Computed values

With DFT (LDA), we obtain for Zr₂InC MAX phase (+3% isotropic strain within the (0001) plane) a calculated bandgap of 0.0 eV.
Calculations on Pt2Au in P-3m1 (on the lattice of Pt2Pd) with DFT-PBE yield a calculated bandgap of 0.0 eV.
With hybrid DFT (HSE06), we obtain for In₂Ga₂Se₃Te in P3m1 a calculated bandgap of 0.8 eV.
With DFT (r2SCAN), we obtain for Zn₃Al₂SnO₈ in Cm (fixed Cd₃Al₂SnO₈ cell) a calculated bandgap of 1.8 eV.
Calculations on ordered PdGe₀.₅Si₀.₅ in P2₁/m with SCAN yield a calculated bandgap of 0.0 eV.
With DFT (r2SCAN), we obtain for zincblende ZnS in F4̄3m (+2% isotropic strain within the (001) plane) a calculated bandgap of 2.7 eV. Experimentally, unstrained ZnS (F-43m) has a band gap of 3.7 eV (295 K, optical transmission).
Calculations on Hg6SSe5 in P3m1 with DFT (LDA) yield a calculated bandgap of 0.0 eV.
Calculations on LaTi₂BiO₆ in R32 (+0.8% isotropic strain within the (0001) plane) with DFT (LDA) yield a calculated bandgap of 0.0 eV.
Calculations on rocksalt SnTe in Fm3̄m with revPBE yield a calculated bandgap of 0.0 eV. Experiment gives it a band gap of 0.18 eV.
Calculations on ordered CGe₁.₅Si₁.₅ in Cm with DFT-PBE yield a calculated bandgap of 0.0 eV.
With hybrid DFT (HSE06), we obtain for ordered Hg₀.₅Zn₀.₅Se in P3m1 a calculated bandgap of 0.6 eV.
With HSE06@PBE, we obtain for Mg₂CdSe₂S in Cmc2₁ a calculated bandgap of 3.0 eV.
Calculations on SnMgTe2 in P-6m2 (at 1 GPa) with DFT (LDA) yield a calculated bandgap of 0.0 eV.
With DFT-PBE, we obtain for rocksalt SrO in Fm3̄m a calculated bandgap of 3.3 eV. Measurements on it find a band gap of 5.7 eV.
With DFT-PBEsol, we obtain for SrPbTi₂O₆ in P4/mmm a calculated bandgap of 1.9 eV. Experimentally, Pb0.5Sr0.5TiO3 (alloy) has an optical gap of 3.55 eV (film).
With DFT-PBE, we obtain for YInGaP₃ in C2/m a calculated bandgap of 0.0 eV.